DFT results

## trigonal In2AlAs3 (P3m1)
DFT-PBEsol results
volume: 26 Å³/atom

## trigonal MgCd2O3 (P-3m1), biaxially strained by -1% in the (0001) plane
DFT-PBE results
volume: 12 Å³/atom

## rhombohedral Sr3MnFeO6 (R-3c)
PBE+U results
volume: 14 Å³/atom

## rhombohedral CoAg2Cu2 (R3m)
DFT-r2SCAN results
volume: 14 Å³/atom

## monoclinic PbGeSiN4 (Pm)
DFT-PBEsol results
volume: 13 Å³/atom

## Fe5B2Sn (I4/mcm)
DFT-r2SCAN results
remark: doubtful
volume: 12 Å³/atom

## orthorhombic Ga4Al2P5As (Pmm2), uniaxially strained by -1.5% along [010]
GFN1-xTB (tight binding) results
volume: 22 Å³/atom

## orthorhombic HfZrO4 (Pmmn)
PET-OMAD-S (machine-learned potential) results
volume: 11 Å³/atom

## rock-salt CrN (Fm-3m)
DFT (LDA) results
remark: not the ground state
volume: 8 Å³/atom
expt.: volume 8.92 Å³/atom (diffraction)

## zinc-blende SiC
PET-OMAD-S+D3(BJ) (machine-learned potential) results
volume: 10 Å³/atom
expt.: volume 10.35 Å³/atom (diffraction)

## tetragonal Nb2S5 (I4/mmm)
PET-OMAD-S (machine-learned potential) results
volume: 34 Å³/atom

## rhombohedral Sn5C3Ge2 (R3m), external pressure of 2.5 GPa
MACE-MPA-0 (machine-learned potential) results
volume: 20 Å³/atom

## orthorhombic Pb2Si2CGe3 (Cmm2)
DFT-PBE results
volume: 24 Å³/atom

## rhombohedral Al2PAs (R-3m), biaxially strained by -1% in the (0001) plane
revPBE results
volume: 18 Å³/atom

## ZrTiSi4 (F222), -0.8% uniaxial strain along [010]
DFT-PBE results
volume: 15 Å³/atom

## orthorhombic ZrTaMn (Imma)
DFT-PBE results
volume: 17 Å³/atom